DFT results

1. CuAgCdPbSe2Te2 (P1): PET-MAD-S 1.6 (machine-learned potential) formation energy per atom -0.30 eV/atom
2. LaOsAl4 (Pmma): vdW-DF (remark: doubtful: it includes the strain energy of another functional's geometry) formation energy per atom -0.52 eV/atom
3. GaAl3P2As2 (Amm2), -2.4% biaxial strain in the (010) plane: GFN1-xTB (tight binding) E_strain 10.58 meV atom⁻¹, average in-plane stress (σxx + σyy)/2 (tensile > 0) -3.280 GPa
4. VFe2Pt2 (C2/m), +2% uniaxial strain along [010], other dimensions held: r2SCAN meta-GGA (remark: doubtful) total magnetic moment per atom 0.90 Bohr magnetons per atom
5. InGa4Sb5 (Imm2): r2SCAN meta-GGA theoretical lowest direct bandgap 0.231 eV
6. Sn4C2TeSe (P-6m2), at 3 GPa: PBEsol+D3(BJ) DOS within ~0.2 eV of EF 0.382 states/eV per atom
7. TiTaCo3Ir (R3m): mBEEF DOS within ~0.2 eV of EF 0.858 states/eV per atom, spin polarization near the Fermi level -23.38 %, largest single-site spin moment (m_max) 1.340 μB
8. CdI2-type MgI2: GLLB-SC theoretical band gap 5.99 eV
9. BaIn2SnO6 (R-3): SevenNet-0 (machine-learned potential) bulk modulus B0 79 GPa
10. BeZn3S2Se2 (R3m): DFT (PBEsol) direction-averaged hole mass mh (harmonic mean) 0.361 m0, shear modulus (VRH average) 35.34 GPa, modulus of elasticity (Hill average) 91.61 GPa, second-order elastic constant C11 127.7 GPa, second-order elastic constant C12 49.73 GPa
11. CuZnO2 (P3m1): DFT (PBEsol) formation energy per atom -0.94 eV/atom
12. 8H-SiC (P63mc): DFT (PBEsol) theoretical lowest direct bandgap 2.748 eV; vs experiment: SiC (3C, F-43m): smallest direct gap = 6.0 eV (298 K)
13. SbNO2F6 (Cmmm), at 4 GPa: HSE06+D3 unit-cell parameter a 6.727 angstrom, c-axis length 5.488 angstrom, density 3.888 g/cm³, average distance from each atom to its closest neighbor 1.656 angstrom, shortest Sb–neighbor distance in the first coordination shell 1.878 angstrom, distance from Sb to its farthest first-shell neighbor 1.892 angstrom; vs experiment: SbNO2F6 (Cmmm): a = 6.812, b = 7.352, c = 5.566 Å (150 K, X-ray diffraction, on the paper's own axes)
14. C16H4Cl4N4 (P-1), at 4 GPa: DSH theoretical band gap 2.77 eV
15. LiNCO (R3m): r2SCAN meta-GGA electron band mass 0.67 m0
16. CdZn3O4 (P-4m2): HSE12 theoretical lowest direct bandgap 2.301 eV; vs experiment: CdZn3O4 (alloy, P63mc): band gap = 2.46 eV (film, near-band-edge luminescence)